Simulation summary

Crystal, Symmetry, Case, expt., Theory, Remark, Result
Sr2TiMnO6, P4/mmm, "+2% uniaxial strain along [100], other dimensions held", -, LDA, not the ground state, largest on-site spin moment 2.524 μB; E_strain 4.392 meV per atom; uniaxial tensile stress (negative in compression) 6.677 GPa
rhombohedral CoMnO₃, No. 148, -, -, r²SCAN, -, largest on-site spin moment 3.040 μB
tetragonal Ba₂SrV₂O₇, No. 139, -, -, PBE+U, -, largest on-site spin moment 0.980 μB
orthorhombic KRb₃Ni₂O₄, No. 38, +2.4% isotropic strain within the (001) plane, -, r²SCAN, -, largest on-site spin moment 1.280 μB
triclinic CdNiCr₂O₆, No. 1, -, -, PBE+U, -, largest on-site spin moment 2.280 μB
Sr2CuWO6, I4/m, -, "ordered moment 0.57 μB (for Cu, 3 K, high-flux neutron powder diffraction)", rSCAN, -, largest on-site spin moment 0.683 μB
calcite-type VBO3, R-3c, -, -, HSEsol, -, largest on-site spin moment 1.601 μB
trigonal LaCrTeO₆, No. 163, uniaxial [11-20] strain of +0.75%, -, GGA-PBEsol, -, largest on-site spin moment 2.688 μB; E_strain 0.330 meV per atom; uniaxial tensile stress (negative in compression) 1.148 GPa
Hf2NiZn3, P63/mmc, -, -, GGA-PBE, -, largest on-site spin moment 0.000 μB
monoclinic Mg₃MnFeO₅, No. 8, -, -, PBE+U, -, largest on-site spin moment 4.570 μB
rhombohedral MnZrO₃, No. 148, -, -, r²SCAN, -, largest on-site spin moment 4.513 μB
monoclinic Pb₄MnS₂Te₃, No. 12, +1% isotropic strain within the (001) plane, -, GGA-PBE, -, largest on-site spin moment 4.673 μB
monoclinic Li₃CuF₆, No. 14, -, -, HSE, -, largest on-site spin moment 1.199 μB
monoclinic BiFe₂SbO₆, No. 8, -2% isotropic strain within the (100) plane, -, GGA-PBE, -, largest on-site spin moment 3.907 μB; E_strain 5.451 meV per atom; mean biaxial stress (tension positive) -2.813 GPa
rutile-type CoF₂, -, -, "ordered moment 2.57 μB (rutile, powder, for Co, neutron diffraction)", LDA (VWN)+U, -, largest on-site spin moment 2.721 μB
NiCl2, -, sheet, -, HSEsol, -, largest on-site spin moment 1.598 μB
tetragonal Ti₂CoCu, No. 123, -, -, WC, doubtful, largest on-site spin moment 0.539 μB
WVS4, Cmmm, -, -, HSE, -, largest on-site spin moment 1.449 μB
cubic ZrVCl₆, No. 225, -, -, r²SCAN, not the ground state, largest on-site spin moment 2.535 μB
rhombohedral BiMn₂SbO₆, No. 146, FM, -, GGA-PBEsol, -, largest on-site spin moment 3.666 μB
rhombohedral TiFeO₃, No. 161, -, "TiFeO3 (ilmenite, R-3): ordered moment 4 μB (for Fe)", PW91, -, largest on-site spin moment 3.612 μB
rhombohedral SbFeSe₃, No. 161, -, -, r²SCAN, -, largest on-site spin moment 3.328 μB
Zn3BiFeO6, Cm, -, -, r²SCAN, -, largest on-site spin moment 4.000 μB
cubic Cs₂NaFeF₆, No. 225, -, -, GGA-PBEsol, -, largest on-site spin moment 4.115 μB